Mn₂RhIr (space group I4/mmm); r²SCAN; log moment slope with log volume: 0.89; hydrostatic bulk modulus: 196 GPa
Th2Zn17-type Th₂Co₁₇; r²SCAN; log moment slope with log volume: 0.79; hydrostatic bulk modulus: 160 GPa
Y8IrZn2 (space group C2/m); r²SCAN; log moment slope with log volume: 4.03; hydrostatic bulk modulus: 54.9 GPa
YFeCoGe₂ (space group I4̄m2); r²SCAN; log moment slope with log volume: 0.64; hydrostatic bulk modulus: 118 GPa
Mo₄Fe₃ (space group P6/mmm); r²SCAN; log moment slope with log volume: 1.78; hydrostatic bulk modulus: 213 GPa
La₂Fe₂Ge₂N (space group C2/m); r²SCAN; log moment slope with log volume: 0.84; hydrostatic bulk modulus: 80.1 GPa
Pr₂B₅ (space group C2/c); r²SCAN (remark: 4f moments left out); log moment slope with log volume: 2.37; hydrostatic bulk modulus: 115 GPa
CoS2 (space group Pnnm); r²SCAN; log moment slope with log volume: 0.82; hydrostatic bulk modulus: 118 GPa; vs measured: CoS2 (Pa-3): bulk modulus = 94 GPa (X-ray diffraction in a diamond anvil cell)
CrNbSe4S (space group P21/m); r2SCAN+rVV10; log moment slope with log volume: 0.15; hydrostatic bulk modulus: 37.4 GPa
MnPd₆Ge (space group P4/mmm); r²SCAN; log moment slope with log volume: 0.35; hydrostatic bulk modulus: 168 GPa
CoAlGe (space group P4/nmm); r²SCAN; log moment slope with log volume: 2.29; hydrostatic bulk modulus: 130 GPa
Fe2GaAl (space group P4/mmm); r²SCAN; log moment slope with log volume: 0.80; hydrostatic bulk modulus: 140 GPa